Computed values

[HSE06] PbGe3Te4 in Pm, No. 6: volume = 29.6 Å³ per atom
[SevenNet-l3i5 (machine-learned potential)] RbCo3O6 in C2/m, No. 12, (010) plane strained biaxially by -1%: volume = 13.8 Å³ per atom
[PBEsol+SOC] Pd2Al in P63/mmc: theoretical band gap = 0.00 eV
[r²SCAN] Ti4CoGa3 in P4/mmm, No. 123: energy of formation = -0.45 eV per atom
[MS-B86bl] ordered InAs0.875Sb0.125 in R3, No. 146, uniaxial strain ε = +3% along [11-20]: volume = 27.5 Å³ per atom
[MACE-MPA-0 (machine-learned potential)] Co3Fe2Pt in P3m1, No. 156: lowest optical phonon at the zone centre (negative if imaginary) = 50.57 cm⁻¹
[HSE06+D3(BJ)] C16H14IN3S2 in P1, No. 1, at 3 GPa (remark: doubtful): hole mass (harmonic mean over directions) = 6.685 m_e
[HSE06] CaPbGe2O6 in Fm-3m, No. 225: energy of formation = -1.82 eV per atom
[PET-MAD-S 1.6 (machine-learned potential)] NaNbWO6 in P-421m, No. 113, (001) plane strained biaxially by +0.5%: volume = 12.5 Å³ per atom
[r²SCAN] Ti3Co2NiSi3 in Cm, No. 8, (001) plane strained biaxially by +1.5%: longest distance from Co to its first shell of neighbours = 2.547 Å, strain normal to the (001) plane = -2.006 %
[OFR2] chalcopyrite AgAlS2 in I-42d: volume = 20.8 Å³ per atom [measured: volume 20.80 Å³/atom (diffraction)]
[MN12-SX] As2SSe2 in C2/m, No. 12, at 2 GPa: theoretical band gap = 1.28 eV [measured: As2SSe2 (amorphous) at ambient pressure: optical gap 1.62 eV (298 K, glass; edge at 15% transmission, 0.178 cm thick (absorption about 8 cm-1), optical transmission)]
[rSCAN] PbCu3InS4 in Ama2, No. 40: theoretical band gap = 0.95 eV
[GFN1-xTB (tight binding)] InAl3BP5 in R3m, No. 160: lowest optical phonon at the zone centre (negative if imaginary) = 41.69 cm⁻¹
[HSE06@PBE] orthorhombic KCNS, uniaxial strain ε = +1% along [100]: theoretical band gap = 5.16 eV
[r2SCAN+D3(BJ)] C3H6N2S in P21/c, No. 14, at 1 GPa (remark: doubtful: the cells may differ in a second way, such as a distortion that only some of them made, so their differences needn't come from the stated change): theoretical smallest direct gap = 3.813 eV